According to PBEsol, LaAuIn₃ intermetallic [I4mm] has a theoretical bandgap of 0.00 eV.
At the PBEsol level, Ta₂WFe intermetallic [P4/mmm] shows an E_form of -0.11 eV atom⁻¹.
According to HSE06, RhPt2AlGa [Cmmm] (1 + 1 superlattice) (remark: doubtful: the k-mesh, or the interpolation on it, may be too coarse) has a density of states within about 0.4 eV of the Fermi energy of 0.185 states/eV per atom.
At the LAK level, MoIr₂Ga intermetallic [P4/mmm] shows a density of states within about 0.4 eV of the Fermi energy of 0.370 states/eV per atom.
According to rev-vdW-DF2, CuPtAl₃ intermetallic [P2/m] (1 + 1 superlattice) (remark: doubtful: it includes the strain energy of another functional's geometry) has an E_form of -0.59 eV atom⁻¹.
At the PET-OMAD-S (machine-learned potential) level, BaSr2CaIr4 [Pm] (1 + 1 superlattice) shows a Debye characteristic temperature from elastic data of 185.3 K.
At the HSE06 level, AlAg intermetallic [P-6m2] (1 + 1 superlattice) shows a K0 of 94 GPa.
At the revPBE0 level, AgCdCuS₄Sn [I-4] shows a threshold energy for strong absorption (10 per micrometer) of 2.445 eV, a R(589 nm) of 22.43 %, a real part of the complex refractive index at 589 nm of 2.767, an extinction coefficient k at 589 nm of 0.280, a real part of the complex refractive index at 193 nm of 2.555 and an extinction coefficient k at 193 nm of 1.240.
According to PBEsol, CuDyOSe [P4/nmm] has a magnetization M of 1.25 μB per atom.
According to PBEsol, cesium manganese cadmium bromide (Cs₂MnCdBr₆) [P-6m2] (2 + 2 superlattice) (remark: not the ground state) has a K0 of 14 GPa.
At the EAM (force field) level, Co2PdNi3 [P3m1] shows a volume per atom of 11.8 Å^3/atom.
At the WC level, YLu [P-3m1] (2 + 2 superlattice) shows a theoretical bandgap of 0.00 eV.
According to PBEsol, ZnCdAs4 [F222] (1 + 1 superlattice) has a crystal density of 5.822 g cm⁻³, an avg. NN distance rNN of 2.502 angstrom, an a-axis lattice constant of 4.517 angstrom, a lattice parameter b of 10.72 angstrom, a cell length c of 11.24 angstrom and an average distance between Cd and its 4 nearest neighbours of 2.702 angstrom.
At the MACE-MPA-0 (machine-learned potential) level, B19 TiPd [Pmma] shows an E_form of -0.55 eV atom⁻¹.
At the PBEsol level, titanium aluminum indium nitride (Ti₂AlInN) [P2/c] (2 + 2 superlattice) shows a density of states within about 0.4 eV of the Fermi energy of 0.518 states/eV per atom.
According to r2SCAN+D3(BJ), 1T-PdSe₂ has a volume per atom of 19.8 Å^3/atom. Experimentally, PdSe2 (Pbca) has a volume of 21.20 Å³/atom (diffraction).
According to MACE-MPA-0 (machine-learned potential), BaSrCaMg intermetallic [Pm] (2 + 2 superlattice) has a volume per atom of 44.6 Å^3/atom.
At the r2SCAN level, HfTaCr₄ intermetallic [F-43m] shows a crystal density of 11.13 g cm⁻³, an avg. NN distance rNN of 2.603 angstrom, an a-axis lattice constant of 6.970 angstrom and an average distance between Ta and its 16 nearest neighbours of 2.921 angstrom.
At the r2SCAN level, ordered Sn₀.₅Ge₀.₅Se₂ [P222₁] (2 + 2 superlattice) shows a volume per atom of 30.3 Å^3/atom.
According to PBEsol, BiSbO4 [I41/a] has a CBM effective mass of 0.75 mₑ.
At the r2SCAN level, gadolinium vanadium oxide (GdVO₄) [I4₁/amd] shows a magnetization M of 1.17 μB per atom.
At the LDA (VWN) level, lanthanum iridium palladium antimonide (LaIrPdSb₂) [P4/nmm] shows a theoretical bandgap of 0.00 eV.
According to PBEsol, potassium zirconium oxide (KZrO₃) [C2/m] has a theoretical bandgap of 3.24 eV.
According to revTPSS, TiAuGeSi [P4/nmm] has a R(589 nm) of 62.51 %, a real part of the complex refractive index at 193 nm of 1.271 and an extinction coefficient k at 193 nm of 2.535.
At the MS1 level, CoNiSi [Pnma] shows a density of states within about 0.4 eV of the Fermi energy of 0.768 states/eV per atom.
At the SCAN level, BaNbO₆RuSr [F-43m] (1 + 1 superlattice) shows a density of states within about 0.4 eV of the Fermi energy of 0.432 states/eV per atom and a max. atomic spin moment ms of 0.000 μB.
According to r2SCAN, ordered Cr₂As₀.₅P₀.₅ [P4/mmm] (1 + 1 superlattice) (remark: not the ground state; doubtful) has a Hill-averaged shear modulus GH of 61.55 GPa, an isotropic Young's modulus in the Voigt–Reuss–Hill (VRH) scheme of 152.2 GPa, an orbital magnetic moment μL of the most magnetic species of -0.006 μB, a VRH Poisson's ratio of 0.237, a longitudinal sound velocity vl (polycrystalline) of 5.674 km s⁻¹ and a S-wave velocity of the polycrystalline material of 3.332 km s⁻¹.
At the r2SCAN level, BCNa [P6₃/mmc] shows a volume per atom of 9.5 Å^3/atom.
According to mBEEF, BaLi₂Ga intermetallic [R-3m] has a theoretical bandgap of 0.00 eV.
According to r2SCAN, Ag₂AuSn intermetallic [P3m1] has a theoretical bandgap of 0.00 eV.
According to LDA (VWN), CoPt₃ intermetallic [Pm-3m] has a magnetization M of 0.68 μB per atom. Experimentally, it has a saturation moment per atom of 0.61 μB.
At the r2SCAN+rVV10 level, LaFeGe [P4/nmm] shows a volume per atom of 20.2 Å^3/atom.